First-principles data

HfFe$_{5}$B$_{2}$ [No. 71]
functional: TM
theoretical bandgap energy: 0.00 eV

tetragonal MnCoNbSi₂ [I4̄m2], cell parameters taken from MnCoZrSi₂
functional: SOGGA
theoretical bandgap energy: 0.00 eV

Fe$_{2}$Co$_{5}$Zn [No. 139]
functional: DFT-HSE06
theoretical bandgap energy: 0.00 eV

Ga7P2As3Sb2 [Cm], at 2 GPa
functional: WC
theoretical bandgap energy: 0.23 eV

BaCu$_{2}$O$_{2}$ [No. 141]
functional: evGW0@r2SCAN
theoretical bandgap energy: 2.16 eV

CO$_{2}$ [No. 60], 2 GPa
functional: HLE17
theoretical bandgap energy: 8.29 eV

KRb₃Li₄Te₄ [I4mm], ε_biax = -1.5% in the (001) plane, all other strains zero
functional: DFT-HSE06
theoretical bandgap energy: 3.19 eV

C6H10Cl4N4Pt [P-1]
functional: r2SCAN+D3(BJ)
theoretical bandgap energy: 2.57 eV

Ba2LaSbO6 [Fm-3m], on the lattice of Ba2TbSbO6
functional: DFT-HSE06
theoretical bandgap energy: 6.05 eV

C$_{20}$H$_{8}$N$_{2}$S$_{4}$ [No. 4], 1.5 GPa
functional: r2SCAN+D3(BJ)
theoretical bandgap energy: 1.81 eV

Mg3ZnPb2S4Se2 [P1], on the lattice of Mg3ZnCd2S4Se2
functional: DSH
theoretical bandgap energy: 2.95 eV

rosiaite-type NiSb2O6 [P-31m], at 1.5 GPa
functional: DFT-r2SCAN
theoretical bandgap energy: 1.95 eV
expt.: NiSb2O6 (tetragonal trirutile, P42/mnm): band gap = 3.2 eV (powder, nanostructure, UV-vis absorption)

ordered Cd$_{0.25}$Zn$_{0.75}$Te [No. 121]
functional: DFT-PBEsol
theoretical bandgap energy: 1.03 eV

PbSiCSn [No. 25]
functional: DFT-PBEsol
theoretical bandgap energy: 0.00 eV

Y$_{2}$ScAlO$_{6}$ [No. 148], uniaxial strain ∥ [0001]: +1.6%, transverse dimensions constant
functional: TPSS
theoretical bandgap energy: 4.73 eV

Nb$_{3}$NiO$_{8}$ [No. 8]
functional: DFT-PBEsol
theoretical bandgap energy: 0.00 eV

Cu2CaSiS3Se [Cm]
functional: DFT-HSE06
theoretical bandgap energy: 2.68 eV

alpha-CTa2 [P-3m1], at 7.5 GPa
functional: WC
theoretical bandgap energy: 0.00 eV
expt.: CTa2 (P-3m1) at ambient pressure: band gap = 0 eV (a metal, no gap)

Sc$_{2}$TiIn [No. 123], using the Sc$_{2}$ZrIn cell parameters
functional: LAK
theoretical bandgap energy: 0.00 eV

hexagonal VSi$_{2}$, (11$\bar{2}$0) biaxial strain, ε = +1%
functional: WC
theoretical bandgap energy: 0.00 eV
expt.: unstrained VSi2 (P6222): band gap = 0 eV (a metal, no gap)

KAg3ZrSe2S2 [Cmm2], +3% biaxial strain in the (001) plane
functional: DFT-r2SCAN
theoretical bandgap energy: 1.51 eV

SrPtH4 [Immm], +1.12% shear strain between [001] and [100]
functional: r2SCAN-L
theoretical bandgap energy: 1.95 eV

K$_{2}$TaNbO$_{6}$ [No. 8], +1% [001] uniaxial strain
functional: GW (G0W0 from r2SCAN)
theoretical bandgap energy: 3.51 eV
expt.: unstrained KTa0.5Nb0.5O3 (alloy): band gap = 3.6 eV

ordered Ta$_{0.5}$Nb$_{0.5}$W$_{2}$ [No. 12]
functional: DFT-r2SCAN
theoretical bandgap energy: 0.00 eV